Simulation summary

| Compound | Space group | System | Method | Remark | Result | measured |
|---|---|---|---|---|---|---|
| Li6PdI8 | Fm-3m | - | r2SCAN meta-GGA | - | largest atomic moment 0.98 μB; magnetisation 0.00 T; lead of parallel spins over the best other order -40 meV per magnetic atom | - |
| Sr7Co2O11 | I4/mmm | - | r2SCAN meta-GGA | - | volume 14.1 Å³/atom | - |
| CoCrF6 | I4/m | start: HSE06 | DFT (HSE06) | - | band gap of the HSE06 run from which G0W0 starts 2.68 eV | - |
| La2GaMoO6 | P2_1/c | transition: Néel | r2SCAN linear response, Monte Carlo | - | Néel temperature by linear response 300 K | - |
| ScMgIn | Cmmm | (010) surface | r2SCAN meta-GGA | - | surface energy 0.90 J/m2 | - |
| potassium tetrafluoroindate | Cmcm | - | r2SCAN meta-GGA | - | computed band gap 5.12 eV | - |
| double half-Heusler Ti2FeNiSb2 | - | - | r2SCAN meta-GGA | - | density 7.42 g/cm³; energy above competing phases -71 meV/atom; cohesive energy 4.54 eV/atom | - |
| yttrium oxybromide | P4/nmm | orbitals: Br O Y | r2SCAN+D4 | - | exfoliation energy 12.9 meV/Å²; share of Br s at the top of a free layer's filled states 0.0 %; share of Br p at the top of a free layer's filled states 54 %; share of O s at the top of a free layer's filled states 0.0 %; share of O p at the top of a free layer's filled states 44 %; share of Y s at the top of a free layer's filled states 0.0 % | - |
| Cr2SiO6 | P4_2/mnm | - | GGA-PBE | - | density 4.65 g/cm³; energy above competing phases 100 meV/atom; cohesive energy 5.60 eV/atom; states at Fermi level 0.20 per eV per atom | - |
| BaReO3 | Pm-3m | - | r2SCAN meta-GGA | - | net moment 0.00 μB/atom | - |
| rutile tungsten dioxide | P4_2/mnm | spin-restricted | GGA-PBE | - | density 10.63 g/cm³; cohesive energy 6.73 eV/atom; states at Fermi level 0.28 per eV per atom | WO2 (P21/c): cohesive energy = 6.71 eV per atom (heats of formation); WO2 (monoclinic, P21/c): density = 10.8 g/cm³ (298 K) |
| YOI | P4/nmm | - | vdW-DF-cx | - | energy of formation -2.85 eV/atom | - |
| Pa6Ni16Si7 | Fm-3m | - | r2SCAN meta-GGA | the magnetic order is undecided | net moment 0.05 μB/atom | - |
| Rb3Au3PbSb | R3m | - | GGA-PBE | - | energy of formation -0.30 eV/atom | - |
| BaErAgSe3 | Cmcm | - | r2SCAN meta-GGA | 4f moments left out | net moment 0.00 μB/atom | - |
| LiPN2 | Pna21 | - | an optimally tuned hybrid (PBE-based) | - | computed excess of the least direct gap over the band gap, by the optimally tuned hybrid 0.31 eV; tuned share of exact exchange at short range 27.7 %; spread of the Wannier function that it's tuned on 1.97 Å² | - |
| La3SnSe3 | C2 | - | r2SCAN+rVV10 | - | computed band gap 0.18 eV | - |
| calcite-type AlBO3 | R-3c | gap: HSE06, wavelength: 589, thickness: 500 | r2SCAN with independent particles and HSE06's gap, at 589 nm | - | refractive index at 589 nm 1.72; birefringence at 589 nm 0.069 | - |
| thallium tetrafluoroaluminate | P4/mmm | - | r2SCAN+rVV10 | - | density 6.19 g/cm³; energy above competing phases 10 meV/atom; cohesive energy 4.89 eV/atom | density = 6.09 g/cm³ (tetragonal) |
| KAuBr4 | I4/mcm | - | GGA-PBE | - | energy of formation -0.72 eV/atom | KAuBr4 (P21/c): formation enthalpy = -486.1 kJ/mol, or -0.8397 eV/atom (isoperibol solution calorimetry) |
| Fe4CuAl8 | I4/mmm | double counting: fixed, kelvin: 600 | PBEsol+DMFT at 600 K with a fixed double counting | - | magnetic ions' share of the states at the poorer edge of the gap by DMFT, taken as 0 if there is no gap or a wide band sets it 0.0 % | - |
| BaRu2O6 | P-31m | - | GGA-PBE | - | largest atomic moment 1.05 μB; magnetisation 0.00 T; lead of parallel spins over the best other order -75 meV per magnetic atom | - |
| TlRaO2Br | P4mm | - | r2SCAN+rVV10 | - | density 7.25 g/cm³; energy above competing phases 160 meV/atom; cohesive energy 3.85 eV/atom; states at Fermi level 0.09 per eV per atom | - |
| OsZn | P-6m2 | - | r2SCAN meta-GGA | - | energy of formation 0.22 eV/atom | - |
| YCuZnP2 | P3m1 | - | r2SCAN+rVV10 | - | density 5.30 g/cm³; energy above competing phases -40 meV/atom; cohesive energy 4.37 eV/atom | - |
| GdPdSi | P-6m2 | - | r2SCAN meta-GGA | - | density 8.14 g/cm³; cohesive energy 5.21 eV/atom; states at Fermi level 0.48 per eV per atom | - |
| magnesium thioaluminate | R3m | - | r2SCAN meta-GGA | - | density 2.61 g/cm³; cohesive energy 4.31 eV/atom | - |
| NaBeN | Pnma | - | r2SCAN meta-GGA | - | computed least direct gap 1.42 eV | - |
| Sc2Hf5O13 | P1 | - | r2SCAN meta-GGA | - | density 8.72 g/cm³; energy above competing phases 47 meV/atom; cohesive energy 7.61 eV/atom | - |
| CsCo2O(BO3) | P-62c | - | r2SCAN meta-GGA | - | spin polarisation of a current along its best direction 0.0 %; largest altermagnetic splitting 0.00 eV; mean altermagnetic splitting 0.000 eV; lead of the best altermagnetic order over the best other -2.0 meV per magnetic atom | - |
| antimony(III) fluoride | R-3 | - | HSE06+D3 | - | computed band gap 6.16 eV | SbF3 (Ama2): optical gap = 4.3 eV (UV-vis-NIR absorption edge) |
| PrCuSb2 | P4/nmm | - | r2SCAN+rVV10 | - | volume 24.1 Å³/atom | - |